Calculations on CuAu-ordered In0.5Ga0.5Sb (superlattice period 1 + 1) with PET-OMAD-S+D3(BJ) (machine-learned potential) yield a mean lattice thermal conductivity at 300 K of 10.22 W/(m K), a lattice thermal conductivity across the c axis at 300 K of 10.55 W/(m K), a lattice thermal conductivity along the c axis at 300 K of 9.553 W/(m K) and a mean lattice thermal conductivity at 300 K with a single isotope of each element of 10.29 W/(m K). When In0.5Ga0.5Sb (alloy, F-43m) is measured, the thermal conductivity is 0.053 W/(cm K) (polycrystal, 300 K).

Calculations on B2PSb in R3m (+1.5% uniaxial deformation along [0001]) with PET-OMat-S+D3(BJ) (machine-learned potential) yield a mean lattice thermal conductivity at 300 K of 103.6 W/(m K), a lattice thermal conductivity across the c axis at 300 K of 135.2 W/(m K) and a mean lattice thermal conductivity at 300 K with a single isotope of each element of 120.9 W/(m K).

Calculations on BeZn5Te6 in P3m1 with PBEsol (remark: doubtful) yield a mean lattice thermal conductivity at 300 K of 14.97 W/(m K), a lattice thermal conductivity across the c axis at 300 K of 16.19 W/(m K) and a mean lattice thermal conductivity at 300 K with a single isotope of each element of 15.57 W/(m K).

With PET-OMAD-S+D3(BJ) (machine-learned potential), we obtain for ordered MgS0.5Se0.5 in I-42d a mean lattice thermal conductivity at 300 K of 7.110 W/(m K), a lattice thermal conductivity across the c axis at 300 K of 7.144 W/(m K), a lattice thermal conductivity along the c axis at 300 K of 7.041 W/(m K) and a mean lattice thermal conductivity at 300 K with a single isotope of each element of 7.331 W/(m K).

With PBEsol, we obtain for β-tellurium(VI) oxide a mean lattice thermal conductivity at 300 K of 48.85 W/(m K), a lattice thermal conductivity across the c axis at 300 K of 41.71 W/(m K), a lattice thermal conductivity along the c axis at 300 K of 63.14 W/(m K) and a mean lattice thermal conductivity at 300 K with a single isotope of each element of 50.52 W/(m K).

With r2SCAN, we obtain for ScCu2AlO4 in P-3m1 (remark: doubtful) a mean lattice thermal conductivity at 300 K of 17.88 W/(m K), a lattice thermal conductivity along the c axis at 300 K of 25.26 W/(m K) and a mean lattice thermal conductivity at 300 K with a single isotope of each element of 18.14 W/(m K).

With PET-OMat-S (machine-learned potential), we obtain for HfSnO4 in P-421m (superlattice period 2 + 2) a mean lattice thermal conductivity at 300 K of 16.93 W/(m K), a lattice thermal conductivity across the c axis at 300 K of 15.64 W/(m K), a lattice thermal conductivity along the c axis at 300 K of 19.51 W/(m K) and a mean lattice thermal conductivity at 300 K with a single isotope of each element of 17.18 W/(m K).

Calculations on InAlSb2 in Pmm2 with PET-MAD-S 1.6 (machine-learned potential) yield a mean lattice thermal conductivity at 300 K of 10.47 W/(m K) and a mean lattice thermal conductivity at 300 K with a single isotope of each element of 10.55 W/(m K).

With PBEsol, we obtain for β-Ge3N4 in P63/m (remark: doubtful: two programs disagree under PBEsol) a mean lattice thermal conductivity at 300 K of 47.48 W/(m K), a lattice thermal conductivity across the c axis at 300 K of 29.69 W/(m K), a lattice thermal conductivity along the c axis at 300 K of 83.05 W/(m K) and a mean lattice thermal conductivity at 300 K with a single isotope of each element of 53.83 W/(m K).

With PET-OMat-S (machine-learned potential), we obtain for InB3N4 in P-43m (at p = 12 GPa) a mean lattice thermal conductivity at 300 K of 16.45 W/(m K) and a mean lattice thermal conductivity at 300 K with a single isotope of each element of 16.61 W/(m K).

Calculations on TiGeO4 in Cmmm (at 5 GPa) with r2SCAN (remark: doubtful: two programs disagree under PBEsol) yield a mean lattice thermal conductivity at 300 K of 27.80 W/(m K) and a mean lattice thermal conductivity at 300 K with a single isotope of each element of 28.44 W/(m K).

Calculations on AlBNP in Pmc21 (+1.5% biaxial strain in the (100) plane) with PET-OMat-S+D3(BJ) (machine-learned potential) yield a mean lattice thermal conductivity at 300 K of 65.37 W/(m K) and a mean lattice thermal conductivity at 300 K with a single isotope of each element of 66.19 W/(m K).

With PET-MAD-S 1.6 (machine-learned potential), we obtain for ordered Si0.5Ge0.5 in P63mc a mean lattice thermal conductivity at 300 K of 115.0 W/(m K), a lattice thermal conductivity across the c axis at 300 K of 121.7 W/(m K), a lattice thermal conductivity along the c axis at 300 K of 101.6 W/(m K) and a mean lattice thermal conductivity at 300 K with a single isotope of each element of 160.2 W/(m K).

Calculations on HfGe3Si2N8 in R3m with PBEsol (remark: doubtful) yield a mean lattice thermal conductivity at 300 K of 10.78 W/(m K), a lattice thermal conductivity along the c axis at 300 K of 9.893 W/(m K) and a mean lattice thermal conductivity at 300 K with a single isotope of each element of 10.95 W/(m K).

Calculations on aluminium nitride (AlN) in P42/mnm (at p = 6 GPa) with PET-OMat-S+D3(BJ) (machine-learned potential) yield a mean lattice thermal conductivity at 300 K of 233.5 W/(m K), a lattice thermal conductivity across the c axis at 300 K of 199.5 W/(m K), a lattice thermal conductivity along the c axis at 300 K of 301.6 W/(m K) and a mean lattice thermal conductivity at 300 K with a single isotope of each element of 233.8 W/(m K). As measured, AlN (P63mc) at ambient pressure has a thermal conductivity of 180 W/(m K) (substrate ceramic) and a thermal conductivity of 170 W/(m K) (manufacturer's data). As measured, AlN (wurtzite, P63mc) at ambient pressure has a thermal conductivity of 180 W/(m K) (ceramic).

With rev-vdW-DF2, we obtain for r-boron nitride in R3m (at p = 4.5 GPa) (remark: doubtful: two programs disagree under rev-vdW-DF2) a mean lattice thermal conductivity at 300 K of 359.5 W/(m K). Experimentally, BN (cubic, F-43m) at ambient pressure has a thermal conductivity of 6 W/(cm K) (300 K).

With PET-OMAD-S (machine-learned potential), we obtain for wurtzite indium monoarsenide in P63mc (biaxially strained by -4.5% in the (0001) plane) a mean lattice thermal conductivity at 300 K of 12.90 W/(m K), a lattice thermal conductivity across the c axis at 300 K of 11.31 W/(m K), a lattice thermal conductivity along the c axis at 300 K of 16.06 W/(m K) and a mean lattice thermal conductivity at 300 K with a single isotope of each element of 12.91 W/(m K). Experimentally, InAs (P63mc) has a thermal conductivity of 14 W/(m K) (nanostructure, 70 nm, along c, 295 K, 3-omega on suspended single nanowires).

Calculations on ordered Mg0.875Zn0.125O in R-3m with PET-OMat-S+D3(BJ) (machine-learned potential) yield a mean lattice thermal conductivity at 300 K of 16.17 W/(m K), a lattice thermal conductivity across the c axis at 300 K of 19.39 W/(m K), a lattice thermal conductivity along the c axis at 300 K of 9.738 W/(m K) and a mean lattice thermal conductivity at 300 K with a single isotope of each element of 17.20 W/(m K).

With PET-OMat-S (machine-learned potential), we obtain for Ga3PAs2 in Cmc21 a mean lattice thermal conductivity at 300 K of 24.69 W/(m K) and a mean lattice thermal conductivity at 300 K with a single isotope of each element of 25.15 W/(m K).

Calculations on 1T-SnSe2 in P-3m1 with PET-MAD-S 1.6+D3(BJ) (machine-learned potential) yield a mean lattice thermal conductivity at 300 K of 5.404 W/(m K), a lattice thermal conductivity across the c axis at 300 K of 7.552 W/(m K), a lattice thermal conductivity along the c axis at 300 K of 1.107 W/(m K) and a mean lattice thermal conductivity at 300 K with a single isotope of each element of 5.495 W/(m K). Experimentally, it has a thermal conductivity of 0.9 W/(m K) (single crystal, along c, 300 K, laser flash) and a thermal conductivity of 6.9 W/(m K) (single crystal, in the basal plane, 300 K, laser flash).

With r2SCAN, we obtain for CdHgZn6S8 in P3m1 (remark: doubtful) a mean lattice thermal conductivity at 300 K of 3.553 W/(m K), a lattice thermal conductivity along the c axis at 300 K of 1.485 W/(m K) and a mean lattice thermal conductivity at 300 K with a single isotope of each element of 3.690 W/(m K).

Calculations on tellurium(IV) oxide (TeO2) in P212121 with PET-MAD-S 1.6 (machine-learned potential) yield a mean lattice thermal conductivity at 300 K of 2.418 W/(m K) and a mean lattice thermal conductivity at 300 K with a single isotope of each element of 2.428 W/(m K). When TeO2 (paratellurite, P41212) is measured, the thermal conductivity is 3 W/(m K) (single crystal).

Calculations on rock-salt MgSe in Fm-3m (-2.25% uniaxial strain along [111]) with r2SCAN yield a mean lattice thermal conductivity at 300 K of 11.47 W/(m K), a lattice thermal conductivity across the c axis at 300 K of 11.12 W/(m K), a lattice thermal conductivity along the c axis at 300 K of 12.17 W/(m K) and a mean lattice thermal conductivity at 300 K with a single isotope of each element of 11.87 W/(m K).

Calculations on AlSb in F-43m with r2SCAN yield a mean lattice thermal conductivity at 300 K of 62.27 W/(m K) and a mean lattice thermal conductivity at 300 K with a single isotope of each element of 65.71 W/(m K). As measured, it has a thermal conductivity of 60 W/(m K) (sphalerite, 300 K).